## InBNP (R3m, rhombohedral), under 15 GPa pressure
PET-OMAD-S (machine-learned potential) results
remark: without LO-TO splitting
highest zone-center phonon frequency: 1003 cm⁻¹

## tin oxide SnO (Pmn21, orthorhombic), (001) biaxial strain, ε = +2%
r²SCAN+rVV10 results
remark: without LO-TO splitting
highest zone-center phonon frequency: 520 cm⁻¹

## Cu2GaSbSe4 (I-42m, tetragonal)
DFT-LDA results
remark: without LO-TO splitting
highest zone-center phonon frequency: 242 cm⁻¹

## sodium hafnium oxide Na2HfO3 (C2/c, monoclinic)
r²SCAN+D3(BJ) results
remark: without LO-TO splitting
highest zone-center phonon frequency: 729 cm⁻¹

## Ti-Co-Pb compound Ti2CoPb (F-43m, cubic), constrained to the Ti2CoAl lattice
SevenNet-0 (machine-learned potential) results
remark: without LO-TO splitting
highest zone-center phonon frequency: 234 cm⁻¹

## CsKZrF6 (P312)
r²SCAN+D3(BJ) results
remark: without LO-TO splitting
highest zone-center phonon frequency: 570 cm⁻¹

## hafnium titanium nitride HfTi2N (Cmmm, orthorhombic)
PET-OMAD-S (machine-learned potential) results
remark: without LO-TO splitting
highest zone-center phonon frequency: 604 cm⁻¹

## nickel zinc silicide Ni3Zn3Si (R-3m, rhombohedral)
HSE results
remark: without LO-TO splitting
highest zone-center phonon frequency: 305 cm⁻¹

## MgZn2S2Se (P3m1, trigonal), (0001) biaxial strain, ε = +0.5%
GGA-PBEsol results
remark: without LO-TO splitting
highest zone-center phonon frequency: 353 cm⁻¹

## h-BN (P63/mmc), -2.4% biaxial strain in the (0001) plane
rev-vdW-DF2 results
remark: without LO-TO splitting
highest zone-center phonon frequency: 1483 cm⁻¹
experiment: unstrained BN (hexagonal, AA' stacking, P63/mmc): highest zone-centre phonon = 1366 cm⁻¹ (Raman spectroscopy)

## silver sodium tin iodide AgNaSn2I6 (R3, rhombohedral)
HSE results
remark: without LO-TO splitting
highest zone-center phonon frequency: 142 cm⁻¹

## nickel platinum fluoride NiPtF6 (R-3, rhombohedral)
GGA-PBEsol results
remark: without LO-TO splitting
highest zone-center phonon frequency: 556 cm⁻¹

## Cd3GeN (Pm-3m, cubic), constrained to the Mg3GeN lattice
r²SCAN results
remark: without LO-TO splitting
highest zone-center phonon frequency: 613 cm⁻¹

## Sb4O2S2TeSe (Cm), -2% uniaxial strain along [010]
rVV10 results
remark: without LO-TO splitting
highest zone-center phonon frequency: 562 cm⁻¹

## Sc3AlGeO8 (Cm, monoclinic)
MACE-MPA-0+D3(BJ) (machine-learned potential) results
remark: without LO-TO splitting
highest zone-center phonon frequency: 724 cm⁻¹

## Zr-Ag compound ZrAg5 (Cmmm, orthorhombic)
GGA-PBEsol results
remark: without LO-TO splitting
highest zone-center phonon frequency: 174 cm⁻¹

## cadmium mercury selenide CdHgSe2 (R3m, rhombohedral)
Stillinger-Weber (force field) results
remark: without LO-TO splitting
highest zone-center phonon frequency: 254 cm⁻¹

## strontium zinc oxide Sr2Zn3O5 (Immm, orthorhombic)
rigid-ion Morse (force field) results
remark: without LO-TO splitting
highest zone-center phonon frequency: 633 cm⁻¹

## In5P4Sb (I-4, tetragonal)
PET-OMat-S (machine-learned potential) results
remark: without LO-TO splitting
highest zone-center phonon frequency: 315 cm⁻¹

## scandium gallium aluminum nitride Sc2Ga3AlN6 (Cmmm, orthorhombic)
PET-OMAD-S (machine-learned potential) results
remark: without LO-TO splitting
highest zone-center phonon frequency: 723 cm⁻¹

## barium oxide BaO2 (Immm, orthorhombic)
r²SCAN results
remark: without LO-TO splitting
highest zone-center phonon frequency: 871 cm⁻¹
experiment: BaO2 (I4/mmm): highest zone-centre phonon = 843 cm⁻¹ (powder, Raman)

## GeAs4STe6 (P-3m1, trigonal)
r²SCAN+rVV10 results
remark: without LO-TO splitting
highest zone-center phonon frequency: 236 cm⁻¹

## Ba2SrAs2 (P-3m1)
PET-MAD-S 1.6 (machine-learned potential) results
remark: without LO-TO splitting
highest zone-center phonon frequency: 151 cm⁻¹

## Sr4SiGeO8 (F222)
PET-OMat-S (machine-learned potential) results
remark: without LO-TO splitting
highest zone-center phonon frequency: 845 cm⁻¹